Calculated properties

Calculations on a BaSiN2(0 0 1) slab (space group Cmce, no. 64) (thickness t = 11.3 Å) with GGA-PBE yield a calculated VBM–CBM gap of 1.94 eV. As measured, bulk BaSiN2 (Cmce) has an optical gap of 4.1 eV (roughly, at an unstated temperature).
Calculations on Fe-site Zn in L12 Ni3Fe (space group Pm-3m, no. 221) (12.5% Zn substitution) with SCAN yield a density of states N(E) averaged over approximately E_F ± 0.4 eV of 0.558 states/eV per atom, a spin polarization near the Fermi level of -52.23 %, a total magnetization of the cell of 37.99 Bohr magnetons and a largest local magnetic moment (spin contribution) of 3.146 Bohr magnetons.
With LDA, we obtain for a MoSi2-type FeAl2(1 1 0) slab (thickness t = 8.4 Å) (remark: doubtful: it includes the strain energy of another functional's geometry) a surface energy σ of 2.20 J m⁻².
Calculations on a neutral native Si interstitial in Co3NiSi8 (space group Cmmm, no. 65) (24-atom simulation cell, with respect to the elemental phases) with PET-OMat-S (machine-learned potential) yield a defect formation enthalpy ΔH_f of 2.87 eV.
With GGA-PBE, we obtain for SnGe2Se2Te (space group P3m1, no. 156) a softest optical mode frequency at q = 0 (negative if unstable) of 49.76 cm^-1.
With SevenNet-0 (machine-learned potential), we obtain for BAlAs2 (space group P3m1, no. 156) a highest phonon frequency at q = 0 for the cell used in the calculation of 526.5 cm^-1.
With r²SCAN, we obtain for a NbTiO4(0 1 0) slab (space group Cmmm, no. 65) (thickness t = 10.2 Å) a workfunction of 4.10 eV.
With LDA, we obtain for a (110) film of RuIr (~8 Å thick ({100} of the parent cubic lattice), outermost Ir replaced by Ge) a workfunction of 4.80 eV.
Calculations on Zr-site Nb in HfZrN (space group Pmn21, no. 31) (site fraction 1/8) with GGA-PBEsol yield an energy of substitution of 0.53 eV.
With r²SCAN, we obtain for a SnSi5(0 1 0) slab (space group Imm2, no. 44) (17.8 Å film with H-terminated surfaces) an electron affinity of 3.65 eV.
With GGA-PBEsol, we obtain for a Mg3Cd(10-11) slab (space group P63/mmc, no. 194) (thickness t = 11.0 Å) a surface energy σ of 0.85 J m⁻².
With rev-vdW-DF2, we obtain for Sc2AuGaTe5 (space group P3m1) a density of states N(E) averaged over approximately E_F ± 0.4 eV of 0.420 states/eV per atom.
Calculations on a neutral Pt vacancy in a sheet of PtSe2 (36-atom cell, Se-rich) with GGA-PBE yield a defect formation enthalpy ΔH_f of 2.12 eV.
With r²SCAN, we obtain for a KIn2Ga2(1 0 0) slab (space group I4/mmm, no. 139) (thickness t = 9.2 Å) a workfunction of 3.60 eV.
Calculations on BST50 (space group P4/mmm, no. 123) with r²SCAN yield a length of lattice vector a of 5.590 Å, a c-axis lattice parameter of 3.947 Å, a density of 5.609 g cm⁻³, a mean nearest-neighbour distance of 2.137 Å and an average nearest-neighbor distance around Ti (CN = 6) of 1.976 Å.
With GGA-PBE, we obtain for the (001) surface of B20 RuGe (space group P213) (9.7 Å film) (remark: doubtful: it includes the strain energy of another functional's geometry) a surface energy σ of 1.58 J m⁻².